SbScTe3 (No. 160) by r2SCAN+rVV10 → ρ_calc 5.86 g/cm3, E_compound − E_competing phases 18 meV atom⁻¹, cohesive energy per atom 3.67 eV per atom
Hf6NSc (No. 15) by DFT (r2SCAN) → formation energy per atom -0.52 eV per atom
AsSi31Ti16 (No. 5) by DFT (r2SCAN) → compression modulus 148 GPa
InGa2P3 (Cc), (010) surface by band alignment in G0W0 (on r2SCAN's bands) → ionization energy (G0W0) 6.03 eV, E_vac − E_CBM (G0W0, most stable face) 3.73 eV
Hf5MgN6 (No. 12) by DFT (r2SCAN) → net magnetization 0.00 μB per atom
Fe2Ge3Mn (No. 65) by DFT (r2SCAN) → theoretical band-gap energy 0.00 eV
chalcopyrite copper thiogallate, (1 0 1) surface by DFT (r2SCAN) → surface energy 0.59 J/m2
ternary skutterudite Rh2Ge3S3 (R-3) by DFT (r2SCAN) → mean atomic volume 18.0 Å^3/atom
Be2Si2As3P (C2), Ga on Si's site by a hydrogen-like model (on r2SCAN's band mass) (remark: a hydrogen-like estimate) → acceptor charge transition level referenced to the VBM 0.05 eV, trap depth of the deepest defect level, relative to the nearest band edge 0.05 eV
AgGaTe3Zn (No. 122) by r2SCAN+rVV10 → ρ_calc 5.88 g/cm3, E_compound − E_competing phases 10 meV atom⁻¹, cohesive energy per atom 2.94 eV per atom
AuCu4Zn (No. 11), (0 1 0) surface, slab: large by the study of adsorption in BEEF-vdW (on RPBE's structures) → σ_BEEF-vdW(ΔE_ads(H)) 0.09 eV, σ_BEEF-vdW(ΔE_ads(S)) 0.16 eV, σ_BEEF-vdW(ΔE_ads(H) − ΔE_ads(S)) 0.13 eV
nickel monotelluride (NiTe) (No. 84) by r2SCAN+rVV10 → mean atomic volume 20.9 Å^3/atom; vs experiment: NiTe (P63/mmc): volume 18.15 Å³/atom (diffraction)